When a sheet of B2O3 (space group R-3c) (4 layers) is calculated with HSE06@PBE, the ionization potential is 8.71 eV.
Experiment gives TiAl2 (Cmmm) a = 3.959, b = 12.094 Å (diffraction, on the paper's own axes). Experiment gives TiAl2 (I41/amd) a density of 3.512 g/cm³ (X-ray density). When TiAl₂ (space group Cmmm, #65) is calculated with PBE, the length of lattice vector a is 3.931 Å, the b-axis lattice constant is 12.15 Å, the c is 4.007 Å, the density ρ is 3.535 g/cm^3, the average nearest-neighbor distance is 2.731 Å and the shortest nearest-neighbor distance is 2.716 Å.
Experiment gives W (Im-3m) a shear modulus of 161 GPa (approximate value), a Young's modulus of 415 GPa (bcc), a C11 of 501 GPa (cubic, single crystal, 293 K), a C12 of 198 GPa (bcc) and a C44 of 161 GPa (single crystal, 293 K). When tungsten (W) is calculated with PBE, the N(E) within ~0.4 eV of EF is 0.486 states/eV per atom, the modulus of rigidity (Hill average) is 154.8 GPa, the VRH Young's modulus is 396.9 GPa, the elastic tensor component C11 is 522.6 GPa, the elastic tensor component C12 is 194.5 GPa and the elastic tensor component C44 is 148.9 GPa.
We ran PET-MAD-S 1.6+D3(BJ) (machine-learned potential) on W₃S₄Se₂ (space group Cm, #8) and found that its bulk modulus B0 is 59 GPa.